compound  space group  system  functional  result  measured
Sr3CaRh4Sn4  I4mm  -  HISS  calculated VBM–CBM gap 0.0 eV  -
pyrite-type SiO2  -  -  PET-OMAD-S (machine-learned potential)  volume per atom 7 Å^3/atom  SiO2 (P3221): volume = 12.55 Å³/atom (diffraction)
ScInAl2N4  P-4m2  -2.4% (100) biaxial strain  r²SCAN  calculated lowest direct band-gap energy E_dir 2.465 eV  -
Ti3Mo2Pt  P4/mmm  external pressure of 6 GPa  r²SCAN  DOS within ~0.2 eV of E_F 0.939 states/eV per atom  -